{"formula": "ZnTe", "sg": "F-43m", "case": "-1.2% biaxial strain in the (001) plane", "xc": "BLYP+D3", "volume per atom [A^3/atom]": 29.4, "measured": "unstrained ZnTe (F-43m): volume = 28.08 Å³/atom (diffraction)"}
{"formula": "rutile SnO2", "case": "(110) biaxial strain, ε = +1%", "xc": "SevenNet-0 (machine-learned potential)", "strain energy E_s [meV per atom]": 3.365, "mean in-plane stress σ_∥ (positive = tensile) [GPa]": 4.192}
{"formula": "ThAsTe", "sg": "P4/nmm, No. 129", "xc": "PBEsol", "E_form [eV atom⁻¹]": -1.19}
{"formula": "intermetallic CuCoAl2", "sg": "Fm-3m, No. 225", "xc": "PBEsol", "volume per atom [A^3/atom]": 12.0}
{"formula": "Cu2ClF", "sg": "P4/mmm, No. 123", "xc": "r²SCAN+rVV10", "volume per atom [A^3/atom]": 13.6}
{"formula": "Li2Ni3O3F2", "sg": "I4/mmm, No. 139", "xc": "PBE+U", "largest on-site spin moment [μ_B]": 1.750}
{"formula": "Ba3RhCrO6", "sg": "R-3c", "xc": "PBE+U", "a-axis lattice constant [angstrom]": 10.13, "lattice parameter c [angstrom]": 11.36}
{"formula": "chalcopyrite ZnSiAs2", "case": "(100) biaxial strain, ε_∥ = -3%, ε_⊥ = 0", "xc": "PET-MAD-S 1.6 (machine-learned potential)", "strain energy E_s [meV per atom]": 20.83, "mean in-plane stress σ_∥ (positive = tensile) [GPa]": -5.510}
{"formula": "3C-SiC", "xc": "PBE0@PBE", "calculated min. direct gap [eV]": 6.396, "measured": "smallest direct gap = 6.0 eV (3C, 298 K)"}
{"formula": "ordered NaBr0.75Cl0.25", "sg": "Pm-3m, No. 221", "case": "(001) biaxial strain, ε_∥ = +2%, ε_⊥ = 0", "xc": "SCAN", "hole eff. mass (directional harmonic avg.) [m₀]": 1.111, "strain energy E_s [meV per atom]": 0.042, "mean in-plane stress σ_∥ (positive = tensile) [GPa]": 1.092}
{"formula": "4H-ZnS", "case": "relaxed from P63mc polymorph 2", "xc": "r2SCAN", "energy relative to the P63mc (form 1) phase [meV per atom]": 0.66}
{"formula": "MgSn5O6", "sg": "Cm", "xc": "SevenNet-l3i5+D3(BJ) (machine-learned potential)", "remark": "doubtful: the cell is unstable against strain in DFT", "bulk modulus K [GPa]": 36}
{"formula": "ordered GaP0.25As0.25Sb0.5", "sg": "Pm, No. 6", "xc": "PBE", "volume per atom [A^3/atom]": 25.9}
{"formula": "TiMo3CN3", "sg": "P3m1, No. 156", "xc": "PET-MAD-S 1.6 (machine-learned potential)", "C44 [GPa]": 175.4, "VRH Poisson's ratio": 0.246, "isotropic aggregate V_P [km s⁻¹]": 7.617, "transverse elastic wave velocity in the polycrystal [km s⁻¹]": 4.418, "elastic-constant Debye temperature T_D [K]": 676.0}
{"formula": "GeS", "case": "ultrathin sheet, biaxially strained in plane by -1.5%", "xc": "PBE", "conduction band minimum below the vacuum level [eV]": 3.38}
{"formula": "Ga3Al3NAs5", "sg": "Pmm2, No. 25", "xc": "PBE", "a-axis lattice constant [angstrom]": 3.933, "b lattice parameter [angstrom]": 3.933, "lattice parameter c [angstrom]": 16.52, "ρ_calc [g/cm³]": 4.410, "average nearest-neighbor distance [angstrom]": 2.381, "shortest bond length from Ga to its first coordination sphere [angstrom]": 2.173}
{"formula": "GeBi2STe3", "case": "sheet, +3% uniaxial strain in its plane, at right angles to a shortest lattice vector", "xc": "PBE", "strain energy E_s [meV per atom]": 4.578, "2D uniaxial stress σ (positive in tension) [N/m]": 2.140}
{"formula": "α-AgF2", "xc": "rVV10", "D(E) averaged from about 0.4 eV below to about 0.4 eV above E_F [states/eV per atom]": 0.553}
{"formula": "lead strontium zirconium oxide PbSrZr2O6", "sg": "Fm-3m, No. 225", "xc": "PBEsol", "remark": "without LO-TO splitting", "highest-frequency Γ mode without LO–TO splitting [1/cm]": 848}
{"formula": "intermetallic Mg10TlAl", "sg": "C2, No. 5", "xc": "r2SCAN", "ρ_calc [g/cm³]": 3.001, "average nearest-neighbor distance [angstrom]": 3.082, "a-axis lattice constant [angstrom]": 10.72, "b lattice parameter [angstrom]": 5.455, "lattice parameter c [angstrom]": 9.426, "conventional unit cell angle β [deg]": 107.8}
{"formula": "ordered Ba0.5Sr0.5ZnOS", "sg": "Amm2, No. 38", "xc": "PBEsol", "first-shell O bond distance (max.) [angstrom]": 1.974}
{"formula": "hafnium niobium titanium silicide HfNbTi2Si4", "sg": "Pmmm, No. 47", "case": "P = 2 GPa", "xc": "PBE", "volume per atom [A^3/atom]": 15.5}
{"formula": "ordered In0.5Al0.5P0.5As0.5", "sg": "Pmm2, No. 25", "case": "in the InGaPAs lattice", "xc": "PBE", "isotropic shear modulus μ (Hill approximation) [GPa]": 34.60, "Young's modulus (Voigt–Reuss–Hill average) [GPa]": 87.39}
{"formula": "ordered Ta0.5Nb0.5C", "sg": "R-3m, No. 166", "case": "(0001) biaxial strain, ε = -0.5%", "xc": "PET-OMat-S (machine-learned potential)", "volume per atom [A^3/atom]": 11.3}